Calculated properties

BaInTaO5, (110) film, about 11 Å thick (on the ordered crystal's own axes), with Ra for the outermost Ba
functional: HISS
calculated minimum vertical band gap: 4.973 eV

CsKAgSb [Ama2]
functional: HSE06 hybrid DFT
calculated minimum vertical band gap: 1.840 eV

(10-10)-oriented Li4BaBi2 surface [R-3m], slab thickness = 7.0 Å
functional: r2SCAN meta-GGA
remark: doubtful: the gap is so narrow that the bands may be crossed or inverted
calculated minimum vertical band gap: 0.116 eV

(100)-oriented BaAg2SiSe2Te2 surface [C2], slab thickness = 3.7 Å
functional: HISS
calculated minimum vertical band gap: 2.893 eV

(100)-oriented Ag2AlBO4 surface [I-4], slab thickness = 12.0 Å
functional: r2SCAN meta-GGA
calculated minimum vertical band gap: 1.536 eV

(001)-oriented SrIn2I4 surface [C2/m], slab thickness = 16.4 Å
functional: HSE06 hybrid DFT
calculated minimum vertical band gap: 3.307 eV

tetragonal AgTaO3
functional: mTASK
calculated minimum vertical band gap: 2.555 eV

In4GaAs5 [I-4]
functional: HSEsol
calculated minimum vertical band gap: 0.415 eV
experimental value: In0.8Ga0.2As (alloy, zinc blende, F-43m): band gap = 0.51 eV (film, 300 K, photoluminescence)

PbBi2S4 [R-3m], freestanding sheet, 2 ML
functional: HSE06 hybrid DFT
calculated minimum vertical band gap: 1.455 eV

RhGaSe3 [P21/m], freestanding sheet, 1-layer
functional: rVV10
calculated minimum vertical band gap: 0.753 eV

MgLuAlO4 [R3m]
functional: HSE06 hybrid DFT
calculated minimum vertical band gap: 5.665 eV

(100)-oriented CdZn4S2Se3 surface [Imm2], slab thickness = 3.9 Å
functional: r²SCAN+D3(BJ)-ATM
calculated minimum vertical band gap: 2.781 eV